Calculated properties

r2SCAN run on La3PTe2 in C2/m, no. 12 finished: average volume per atom = 32.0 Å³ per atom
r²SCAN+rVV10 run on rhombohedral Cu9S5 finished: average volume per atom = 14.5 Å³ per atom; vs expt.: volume = 15.33 Å³/atom (diffraction)
DD-RSH-CAM with spin-orbit coupling run on SrV2O6 in Pnma, no. 62 finished: theoretical DD-RSH-CAM minimum direct gap minus fundamental gap = 0.03 eV
Boltzmann equation in the hybrid HSE06 run on PbTi3O7 in P21/m, temperature: 300 finished: mean phonon thermal conductivity at 300 K from Boltzmann transport with the HSE06 hybrid functional = 2.60 W m-1 K-1, HSE06 Boltzmann-transport lattice thermal conductivity κl along the poorest-conducting direction at 300 K = 1.66 W m-1 K-1, HSE06 Boltzmann-transport lattice thermal conductivity anisotropy (highest/lowest direction) at 300 K = 2.33, mean frequency-normalised phonon linewidth at 300 K from HSE06 Boltzmann transport = 4.38 %, coherence fraction κC/κL at 300 K (HSE06, BTE) = 31.55 %
HSE06 run on InAlO3 in P6_3/mmc, no. 194 finished: largest principal value of the lattice thermal conductivity tensor at 300 K (HSE06) = 28.78 W m-1 K-1
r2SCAN run on Hf5B6 in Cmmm finished: Drude plasma frequency calculated with r2SCAN = 4.29 eV, line resistivity at 8 nm linewidth and 300 K (square cross-section, r2SCAN) = 16.2 μΩ cm, ρph(77 K) from Ziman's formula with r2SCAN = 2.29 μΩ cm, r2SCAN Drude scattering time τ at 300 K = 13.4 fs, r2SCAN phonon-limited TCR at 300 K = 0.426 % per K, resistivity ratio of the least conductive to the most conductive direction at the r2SCAN level = 3.63
r²SCANh run on Zn2Ge3O8 in P4_332, no. 212 (remark: without LO-TO splitting) finished: ω_max(Γ) = 790 1/cm
the Boltzmann equation for a metal (on r²SCAN's electron-phonon coupling, with PBEsol's spin-orbit correction) run on C49 HfSi2 finished: electronic mean free path ℓ at T = 300 K = 13.4 nm, phonon contribution to the electrical resistivity at 300 K = 18.20 μΩ cm, r2SCAN resistivity of a square wire of width 8 nm at 300 K, including any spin-orbit correction = 30.9 μΩ cm, Drude relaxation time at 300 K (r2SCAN, with any spin-orbit correction) = 18.1 fs, ρ_max/ρ_min over directions (r2SCAN, SOC-corrected where applicable) = 3.18, minimum over directions of the phonon-limited resistivity ρ at 300 K (r2SCAN, with SOC correction if any) = 12.85 μΩ cm; vs expt.: resistivity = 62 μΩ cm (bulk cast sputtering target)